Calculated properties

hexagonal Al$_{5}$W (space group P6$_{3}$22) was studied in PET-MAD-S 1.6 (machine-learned potential), where its energy of formation equals -0.18 eV per atom.
Within PBEsol, orthorhombic TiZrBa$_{2}$O$_{6}$ (space group Pmm2) (uniaxially strained by -0.75% along [001]) is found to have a theoretical smallest direct gap of 2.635 eV.
RuNiSi4 (space group R-3m) was studied in WC, where its density of states within about 0.2 eV of the Fermi level equals 0.345 states/eV per atom.
monoclinic Cd$_{4}$SSe$_{3}$ (space group Pm) was studied in PBEsol, where its lattice constant a equals 6.954 Å, its lattice constant b equals 4.261 Å, its lattice constant c equals 7.383 Å, its density equals 5.454 g/cm³, its mean distance to the nearest neighbour equals 2.582 Å and its β of the conventional cell equals 90.03 °.
Cu (space group Fm-3m) was studied in PBE, where its elastic constant C44 equals 74.40 GPa, its Poisson's ratio (Hill average) equals 0.341, its longitudinal speed of sound in a polycrystal equals 4.788 km/s, its transverse speed of sound in a polycrystal equals 2.353 km/s and its elastic Debye temperature equals 341.9 K. When it is measured, the C44 is 75 GPa (single crystal, 300 K), the Poisson's ratio is 0.34 (fcc, 298 K), the longitudinal speed of sound is 4560 m/s, the transverse speed of sound is 2300 m/s (298 K) and the Debye temperature is 343 K (compiled low-temperature limit).
In6P5As (space group C222) (+1.2% biaxial strain in the (001) plane) was studied in PBEsol (remark: doubtful: the gap is so narrow that the bands may be inverted), where its hole mass (harmonic mean over directions) equals 0.063 m_e.
Within PET-OMAD-S (machine-learned potential), monoclinic AlGa$_{4}$InP$_{6}$ (space group Cm) ((100) plane strained biaxially by +1%) is found to have a volume of 21.3 Å³ per atom.
orthorhombic Nb$_{3}$TaC$_{4}$ (space group Cmmm) was studied in PET-OMat-S (machine-learned potential), where its lowest optical phonon at the zone centre (negative if imaginary) equals 82.02 cm⁻¹.
triclinic SnGe$_{2}$SiO$_{8}$ (space group P$\bar{1}$) ((001) plane strained biaxially by +1%) was studied in vdW-DF-C09, where its theoretical band gap equals 1.46 eV.
Mn2HfTiO6 (space group R3) (-0.5% biaxial strain in the (0001) plane) was studied in LDA, where its net moment equals 0.00 μB per atom.
Within PET-OMAD-S (machine-learned potential), Pb2GaSbO6 (space group P4/mmm) (+2% biaxial strain in the (100) plane) is found to have an energy relative to the unstrained cell of 8.500 meV/atom and a mean in-plane stress, positive in tension of 5.196 GPa.
monoclinic NiPtGeSi (space group Pm) was studied in PBEsol, where its density of states within about 0.2 eV of the Fermi level equals 0.275 states/eV per atom.
ScInSi2O7 (space group C2) (+1.5% shear strain between [010] and [001]) was studied in PBE, where its theoretical band gap equals 3.47 eV.
Within PET-OMat-S (machine-learned potential), hexagonal Zr$_{2}$NCl (space group P$\bar{6}$m2) is found to have an energy of formation of -1.19 eV per atom.
alpha-Ga2O3 (space group R-3c) was studied in vdW-DF-cx, where its theoretical band gap equals 2.77 eV. Experiment gives Ga2O3 (R-3c) a band gap of 5.1 eV (α, corundum).
monoclinic Ni$_{2}$PdIrSi$_{4}$ (space group Pm) was studied in PET-OMat-S (machine-learned potential) (remark: without LO-TO splitting), where its top optical phonon equals 399 cm⁻¹.
tetragonal V$_{5}$CN$_{4}$ (space group I4/m) was studied in PBE, where its density of states at the Fermi level equals 0.769 states/eV per atom.
Within MACE-MPA-0+D3(BJ) (machine-learned potential), monoclinic tantala (space group Cm) (+4.5% strain along the [001] axis, no transverse cell relaxation) is found to have an energy relative to the unstrained cell of 25.03 meV/atom and a uniaxial stress, positive in tension of 13.00 GPa.
Within PBE, a sheet of SnGePCl (+0.75% biaxial strain in its plane) is found to have an electron affinity of 4.36 eV.
Within r2SCAN, trigonal Cd$_{3}$S$_{2}$Te (space group P3m1) ((0001) plane strained biaxially by -3%) (remark: without LO-TO splitting) is found to have a top optical phonon of 300 cm⁻¹.
Within PBEsol, wurtzite gallium phosphide (space group P6$_{3}$mc) is found to have a theoretical smallest direct gap of 1.196 eV. In experiments on GaP (wurtzite, P63mc), the band gap is 2.13 eV (nanostructure, 4 K).
tetragonal HZO (space group I$\bar{4}$m2) was studied in r2SCAN, where its volume equals 14.1 Å³ per atom.
rhombohedral Zn$_{2}$SeTe (space group R3m) ((0001) plane strained biaxially by +1.5%) was studied in r2SCAN (remark: without LO-TO splitting), where its top optical phonon equals 208 cm⁻¹.
tetragonal Ti$_{2}$LaKO$_{6}$ (space group P4/mmm) was studied in SevenNet-0 (machine-learned potential), where its energy relative to the Amm2 order equals 24.13 meV/atom.
MnI2 (space group C2/m) (-1.6% uniaxial strain along [010]) was studied in rev-vdW-DF2, where its volume equals 32.4 Å³ per atom.
trigonal GeSi$_{7}$C$_{8}$ (space group P3m1) was studied in PBE, where its theoretical smallest direct gap equals 3.350 eV.
orthorhombic LAO (space group Imma) (applied [100]–[010] shear of +1.12%) was studied in PBEsol, where its mean distance to the nearest neighbour equals 2.011 Å, its shortest distance from O to its first shell of neighbours equals 1.898 Å and its longest distance from O to its first shell of neighbours equals 1.902 Å.
Within AM05, trigonal InBN$_{2}$ (space group P3m1) is found to have a theoretical smallest direct gap of 0.790 eV.
orthorhombic In$_{3}$PNSb (space group Imm2) was studied in MACE-MPA-0 (machine-learned potential), where its energy of formation equals 0.06 eV per atom.
Within rigid-ion Morse (force field), orthorhombic ZrSi$_{2}$O$_{6}$ (space group C222) (pressure: 6 GPa) is found to have a volume of 16.7 Å³ per atom.
Within PBEsol, a sheet of ScFeCl6 is found to have an electron affinity of 6.63 eV.
Within HSE06@PBE, monoclinic GaAl$_{3}$O$_{6}$ (space group Cm) ((010) plane strained biaxially by -1.5%) is found to have a theoretical smallest direct gap of 6.128 eV. Experiment gives GaAl3O6 (alloy, R-3c) a band gap of 7.88 eV (film, XPS energy-loss onset).